Computed values

Task: estimate the DFT-PBE result for tetragonal CaLaBi [I4/mmm, #139] (superlattice with a 1 + 1 repeat).
Answer: density of states N(E) averaged over approximately E_F ± 0.4 eV 0.778 states/eV per atom

Q: What does DFT-PBE give for monoclinic Zr2NbNiSi4 [Pm, #6]?
A: The ρ_calc is 5.830 g cm⁻³, the nearest-neighbor distance averaged over all atoms is 2.491 Å, the a is 5.173 Å, the lattice parameter b is 3.763 Å, the unit-cell parameter c is 6.610 Å and the conventional-cell β is 98.86 degrees.

Task: estimate the Stillinger-Weber (force field) result for HgZnTeSe [R3m].
Answer: C44 20.04 GPa and maximum phonon frequency at Γ (simulation cell) 305.9 cm-1

Task: estimate the optB88-vdW result for orthorhombic Ba3SrBiSb [Pmmm, #47] (superlattice with a 2 + 2 repeat).
Answer: density of states N(E) averaged over approximately E_F ± 0.4 eV 0.438 states/eV per atom, modulus of rigidity (Hill average) 14.81 GPa and E_Hill 37.23 GPa

Task: estimate the DFT-PBE result for orthorhombic ordered AlP0.75As0.25 [Amm2, #38].
Answer: E_f -0.59 eV per atom

Q: What does DFT (r2SCAN) give for a sheet of B2CTe (two layers, turned 180°, B over Te)?
A: The density of states N(E) averaged over approximately E_F ± 0.2 eV is 0.228 states/eV per atom.

Task: estimate the MACE-MPA-0 (machine-learned potential) result for orthorhombic K2La2BiSb [Imm2, #44] (superlattice with a 1 + 1 repeat).
Answer: modulus of rigidity (Hill average) 13.81 GPa, E_Hill 36.11 GPa and maximum phonon frequency at Γ (simulation cell) 157.3 cm-1

Q: What does DFT-PBE give for tetragonal TiSiGe2 [P-4m2, #115] (superlattice with a 3 + 3 repeat)?
A: The E_f is 0.26 eV per atom.

Task: estimate the r2SCAN+D3(BJ) result for a sheet of SnSTe.
Answer: density of states N(E) averaged over approximately E_F ± 0.2 eV 0.284 states/eV per atom

Task: estimate the DFT-PBEsol result for orthorhombic Ti2CoRuPt2Cu2 [Pmmm, #47] (superlattice with a 2 + 2 repeat).
Answer: avg. distance from Ru to its 12 NNs 2.680 Å

Task: estimate the PBE+D3(BJ) result for a two-dimensional crystal of BiSbSTe2.
Answer: a 4.167 Å, nearest-neighbor distance averaged over all atoms 2.958 Å and thickness t measured between outermost atomic centres 6.962 Å

Task: estimate the MACE-MPA-0 (machine-learned potential) result for trigonal FeCoNi [P3m1, #156].
Answer: modulus of rigidity (Hill average) 65.64 GPa, E_Hill 173.6 GPa, C11 278.2 GPa, C12 114.2 GPa, C13 92.36 GPa and C33 309.9 GPa
In the lab, FeCoNi (alloy, Fm-3m) shows a shear modulus of 65 GPa (isotropic average from single-crystal sound velocities). In the lab, FeCoNi (Fm-3m) shows a Young's modulus of 162 GPa (polycrystal).